Calculated properties

According to r2SCAN meta-GGA, Pt5Cu (Cmmm, #65) has a unscreened plasma energy of free electrons of 5.61 eV, a least unscreened plasma energy over polarisations of 4.82 eV, a plasmonic quality −ε1/ε2 at 633 nm of 0.94, a sunlight absorbed by an opaque piece of 22 %, a daylight through a 10 nm film of 18 % and a width of hyperbolic range of 0.00 eV.

According to r2SCAN meta-GGA, NiAg3Al6 (Pnnm, #58) has a unscreened plasma energy of free electrons of 5.03 eV, a least unscreened plasma energy over polarisations of 4.23 eV, a lowest plasmon of 14.87 eV, a plasmonic quality −ε1/ε2 at 633 nm of 0.24, a sunlight absorbed by an opaque piece of 33 % and a daylight through a 10 nm film of 14 %.

According to r2SCAN meta-GGA, Y2Zn6In (P-3m1) has a unscreened plasma energy of free electrons of 4.81 eV, a least unscreened plasma energy over polarisations of 4.69 eV, a lowest plasmon of 12.96 eV, a plasmonic quality −ε1/ε2 at 633 nm of 0.39, a sunlight absorbed by an opaque piece of 34 % and a daylight through a 10 nm film of 26 %.

According to r2SCAN meta-GGA, CrMnFeSi (F-43m) has a unscreened plasma energy of free electrons of 2.35 eV, a lowest plasmon of 9.71 eV, a sunlight absorbed by an opaque piece of 44 %, a daylight through a 10 nm film of 11 % and a mean interband ε2 from 800 to 2500 nm of 24.

According to r2SCAN meta-GGA, La6AgIn (I4/mmm, #139) has a unscreened plasma energy of free electrons of 2.85 eV, a least unscreened plasma energy over polarisations of 2.71 eV, a lowest plasmon of 9.70 eV, a plasmonic quality −ε1/ε2 at 633 nm of 0.51, a sunlight absorbed by an opaque piece of 32 % and a daylight through a 10 nm film of 21 %.

At the r2SCAN meta-GGA level, Au2Zn4Sn (P42/mnm, #136) shows a unscreened plasma energy of free electrons of 5.78 eV, a least unscreened plasma energy over polarisations of 5.67 eV, a lowest plasmon of 12.10 eV, a plasmonic quality −ε1/ε2 at 633 nm of 1.1, a sunlight absorbed by an opaque piece of 21 % and a daylight through a 10 nm film of 17 %.

According to r2SCAN meta-GGA, Ni3Zn2As (R-3m, #166) has a unscreened plasma energy of free electrons of 4.70 eV, a least unscreened plasma energy over polarisations of 3.47 eV, a lowest plasmon of 17.84 eV, a plasmonic quality −ε1/ε2 at 633 nm of 0.34, a sunlight absorbed by an opaque piece of 40 % and a daylight through a 10 nm film of 29 %.

According to r2SCAN meta-GGA, Ni3PtAl4 (R3, #146) has a unscreened plasma energy of free electrons of 2.67 eV, a lowest plasmon of 19.79 eV, a sunlight absorbed by an opaque piece of 46 %, a daylight through a 10 nm film of 25 %, a width of hyperbolic range of 0.00 eV and a mean interband ε2 from 800 to 2500 nm of 36.

According to r2SCAN meta-GGA, Mg6AgZn2 (P-3m1) has a unscreened plasma energy of free electrons of 6.76 eV, a least unscreened plasma energy over polarisations of 6.24 eV, a lowest plasmon of 11.06 eV, a plasmonic quality −ε1/ε2 at 633 nm of 1.7, a sunlight absorbed by an opaque piece of 15 % and a daylight through a 10 nm film of 18 %.

According to r2SCAN meta-GGA, Ca2Pd3AuAs4 (P-4m2, #115) has a unscreened plasma energy of free electrons of 3.95 eV, a least unscreened plasma energy over polarisations of 3.01 eV, a lowest plasmon of 14.77 eV, a plasmonic quality −ε1/ε2 at 633 nm of 0.70, a sunlight absorbed by an opaque piece of 41 % and a daylight through a 10 nm film of 47 %.

At the r2SCAN meta-GGA level, Cr3Si4 (I4/mmm) shows a unscreened plasma energy of free electrons of 2.33 eV, a least unscreened plasma energy over polarisations of 1.71 eV, a sunlight absorbed by an opaque piece of 51 %, a daylight through a 10 nm film of 28 % and a mean interband ε2 from 800 to 2500 nm of 24.

At the r2SCAN meta-GGA level, Ca6MgAg (I4/mmm, #139) shows a unscreened plasma energy of free electrons of 4.13 eV, a lowest plasmon of 9.27 eV, a plasmonic quality −ε1/ε2 at 633 nm of 2.1, a sunlight absorbed by an opaque piece of 26 %, a daylight through a 10 nm film of 63 % and a width of hyperbolic range of 0.00 eV.

According to r2SCAN meta-GGA, LaRh4In (F-43m, #216) has a unscreened plasma energy of free electrons of 3.73 eV, a lowest plasmon of 10.64 eV, a plasmonic quality −ε1/ε2 at 633 nm of 0.29, a sunlight absorbed by an opaque piece of 35 %, a daylight through a 10 nm film of 18 % and a mean interband ε2 from 800 to 2500 nm of 53.

At the r2SCAN meta-GGA level, SrCoPdAl5 (Imm2, #44) shows a unscreened plasma energy of free electrons of 4.41 eV, a least unscreened plasma energy over polarisations of 3.62 eV, a lowest plasmon of 14.50 eV, a sunlight absorbed by an opaque piece of 40 %, a daylight through a 10 nm film of 28 % and a width of hyperbolic range of 0.00 eV.

According to r2SCAN meta-GGA, MgPd6Pt2 (P42/mnm, #136) has a unscreened plasma energy of free electrons of 4.68 eV, a least unscreened plasma energy over polarisations of 4.55 eV, a plasmonic quality −ε1/ε2 at 633 nm of 0.78, a sunlight absorbed by an opaque piece of 27 %, a daylight through a 10 nm film of 23 % and a width of hyperbolic range of 0.00 eV.

According to r2SCAN meta-GGA, NbAgIn2 (P4/mmm, #123) has a unscreened plasma energy of free electrons of 4.12 eV, a least unscreened plasma energy over polarisations of 4.04 eV, a lowest plasmon of 13.10 eV, a sunlight absorbed by an opaque piece of 52 %, a daylight through a 10 nm film of 26 % and a width of hyperbolic range of 0.00 eV.

According to r2SCAN meta-GGA, NbRh5Zn2 (I4/mmm, #139) has a unscreened plasma energy of free electrons of 3.97 eV, a least unscreened plasma energy over polarisations of 3.72 eV, a lowest plasmon of 21.25 eV, a plasmonic quality −ε1/ε2 at 633 nm of 0.02, a sunlight absorbed by an opaque piece of 35 % and a daylight through a 10 nm film of 11 %.

According to r2SCAN meta-GGA, AgPdSe2 (R3m, #160) has a unscreened plasma energy of free electrons of 3.95 eV, a least unscreened plasma energy over polarisations of 3.84 eV, a lowest plasmon of 16.62 eV, a plasmonic quality −ε1/ε2 at 633 nm of 0.01, a sunlight absorbed by an opaque piece of 45 % and a daylight through a 10 nm film of 32 %.

At the r2SCAN meta-GGA level, V5Ru2Ir (I4/mmm, #139) shows a unscreened plasma energy of free electrons of 4.65 eV, a least unscreened plasma energy over polarisations of 4.21 eV, a lowest plasmon of 10.82 eV, a sunlight absorbed by an opaque piece of 36 %, a daylight through a 10 nm film of 11 % and a width of hyperbolic range of 0.00 eV.

According to r2SCAN meta-GGA, Ta3W4 (I4/mmm, #139) has a unscreened plasma energy of free electrons of 6.83 eV, a least unscreened plasma energy over polarisations of 6.15 eV, a plasmonic quality −ε1/ε2 at 633 nm of 0.05, a sunlight absorbed by an opaque piece of 37 %, a daylight through a 10 nm film of 21 % and a width of hyperbolic range of 0.00 eV.

According to r2SCAN meta-GGA, BaPd4B (P6/mmm) has a unscreened plasma energy of free electrons of 3.26 eV, a least unscreened plasma energy over polarisations of 3.14 eV, a lowest plasmon of 20.30 eV, a sunlight absorbed by an opaque piece of 47 %, a daylight through a 10 nm film of 28 % and a width of hyperbolic range of 0.00 eV.

According to r2SCAN meta-GGA, YSc3Ga4 (P4/mmm, #123) has a unscreened plasma energy of free electrons of 3.95 eV, a lowest plasmon of 14.19 eV, a plasmonic quality −ε1/ε2 at 633 nm of 0.02, a sunlight absorbed by an opaque piece of 41 %, a daylight through a 10 nm film of 18 % and a width of hyperbolic range of 0.00 eV.

According to r2SCAN meta-GGA, YPd2Sb (Fm-3m, #225) has a unscreened plasma energy of free electrons of 3.49 eV, a lowest plasmon of 12.71 eV, a plasmonic quality −ε1/ε2 at 633 nm of 0.19, a sunlight absorbed by an opaque piece of 49 %, a daylight through a 10 nm film of 32 % and a mean interband ε2 from 800 to 2500 nm of 20.

According to r2SCAN meta-GGA, La3Ir2Al4 (C2/m, #12) has a unscreened plasma energy of free electrons of 2.48 eV, a least unscreened plasma energy over polarisations of 2.13 eV, a lowest plasmon of 13.38 eV, a plasmonic quality −ε1/ε2 at 633 nm of 0.10, a sunlight absorbed by an opaque piece of 43 % and a daylight through a 10 nm film of 27 %.

At the r2SCAN meta-GGA level, Mg5NiAg6 (Immm, #71) shows a unscreened plasma energy of free electrons of 6.42 eV, a least unscreened plasma energy over polarisations of 6.07 eV, a lowest plasmon of 8.31 eV, a plasmonic quality −ε1/ε2 at 633 nm of 1.5, a sunlight absorbed by an opaque piece of 21 % and a daylight through a 10 nm film of 30 %.

According to r2SCAN meta-GGA, ScPdZnAl (F-43m, #216) has a unscreened plasma energy of free electrons of 4.81 eV, a lowest plasmon of 14.35 eV, a plasmonic quality −ε1/ε2 at 633 nm of 0.63, a sunlight absorbed by an opaque piece of 44 %, a daylight through a 10 nm film of 38 % and a mean interband ε2 from 800 to 2500 nm of 26.

At the r2SCAN meta-GGA level, HfZr2Ga9 (P4/mmm, #123) shows a unscreened plasma energy of free electrons of 7.47 eV, a lowest plasmon of 15.16 eV, a plasmonic quality −ε1/ε2 at 633 nm of 0.47, a sunlight absorbed by an opaque piece of 29 %, a daylight through a 10 nm film of 24 % and a width of hyperbolic range of 0.00 eV.

At the r2SCAN meta-GGA level, SrNi4SbAs2 (P4/mmm, #123) shows a unscreened plasma energy of free electrons of 4.59 eV, a least unscreened plasma energy over polarisations of 2.79 eV, a lowest plasmon of 15.67 eV, a plasmonic quality −ε1/ε2 at 633 nm of 0.60, a sunlight absorbed by an opaque piece of 41 % and a daylight through a 10 nm film of 45 %.

According to r2SCAN+U, delafossite CoPdO2 (R-3m) has a unscreened plasma energy of free electrons of 3.87 eV, a least unscreened plasma energy over polarisations of 0.40 eV, a lowest plasmon of 8.76 eV, an interband onset of 0.73 eV, a sunlight absorbed by an opaque piece of 58 % and a daylight through a 10 nm film of 49 %. Experimentally, it has a plasma energy of 0.285 eV (single crystal, along c, 295 K, polarized reflectance).

According to r2SCAN meta-GGA, Ba2Mg4GaSi3 (P-4m2, #115) has a unscreened plasma energy of free electrons of 3.42 eV, a least unscreened plasma energy over polarisations of 1.08 eV, a lowest plasmon of 11.73 eV, a sunlight absorbed by an opaque piece of 52 %, a daylight through a 10 nm film of 31 % and a width of hyperbolic range of 0.00 eV.

According to r2SCAN meta-GGA, TaNbGa2 (Pmc21, #26) has a unscreened plasma energy of free electrons of 2.78 eV, a least unscreened plasma energy over polarisations of 2.37 eV, a lowest plasmon of 18.27 eV, a sunlight absorbed by an opaque piece of 46 %, a daylight through a 10 nm film of 24 % and a width of hyperbolic range of 0.00 eV.

According to r2SCAN meta-GGA, ZrCuSi (Pnma, #62) has a unscreened plasma energy of free electrons of 3.15 eV, a least unscreened plasma energy over polarisations of 2.72 eV, a lowest plasmon of 17.87 eV, a sunlight absorbed by an opaque piece of 49 %, a daylight through a 10 nm film of 24 % and a width of hyperbolic range of 0.00 eV.